Computed values

Within r2SCAN meta-GGA, the (110) B3 aluminum arsenide surface (16.2 Å film) is found to have an ionization energy of 5.6 eV. In experiments on AlAs (F-43m), the ionisation energy is 6 eV.
Within PW91, a (100)-oriented surface of Li3PS4 (lithium orthothiophosphate) [I-42m] (11.1 Å film) (remark: doubtful: it includes the strain energy of another functional's geometry) is found to have a surface energy of 0.5 J/m².
Sodium-site mercury in K2NaCl3 [P-3m1] (1 in 4) was studied in revPBE (remark: doubtful: it includes the strain energy of another functional's geometry), where its substitution energy equals 3.3 eV.
A (11-20)-oriented surface of Cs2O (cesium monoxide) [R-3m] (10.7 Å film) was studied in DFT (PBE), where its calculated smallest direct gap equals 0.576 eV. In the lab, bulk Cs2O (R-3m) shows a smallest direct gap of 2.2 eV (powder, 4.2 K, optical absorption).
Tin-site antimony (site 2 of 2) in Sn3GeO8 [Immm] (1 in 6) was studied in DFT (PBEsol) (remark: doubtful: it includes the strain energy of another functional's geometry), where its substitution energy equals 1.4 eV.
A sheet of BAs [P63/mmc] (1 layer) was studied in rev-vdW-DF2, where its electron effective mass equals 0.16 electron masses.
The (001) surface of HfZr2N3 [I4/mmm] (6.9 Å film) was studied in DFT (PBE), where its surface energy equals 1.4 J/m².
Sn5Si3 [P-43m] was studied in DFT (PBEsol), where its volume equals 29 Å³ per atom.
Within PBE+D3, the (11-20) surface of CdZnNCl [R3m] (6.9 Å film) (remark: doubtful: it includes the strain energy of another functional's geometry) is found to have a surface energy of 0.6 J/m².
the (010) monoclinic silver(I) telluride surface (6.8 Å film) was studied in DFT (PBE), where its mean distance to the nearest neighbour equals 2.759 Å, its distance between the film's outermost nuclei equals 6.012 Å and its shortest distance between two atoms equals 2.722 Å.
the (0001) 2H-elemental silver surface (9.6 Å film) was studied in DFT-LDA (remark: doubtful: it includes the strain energy of another functional's geometry), where its surface energy equals 1.1 J/m². In experiments on Ag (Fm-3m), the mean surface energy is 1.14 J/m² (crystal-vapour).
A neutral O interstitial in NaCrO2 [C2/m] (32-atom cell) was studied in DFT (PBEsol), where its largest shift of a host atom equals 0.558 Å.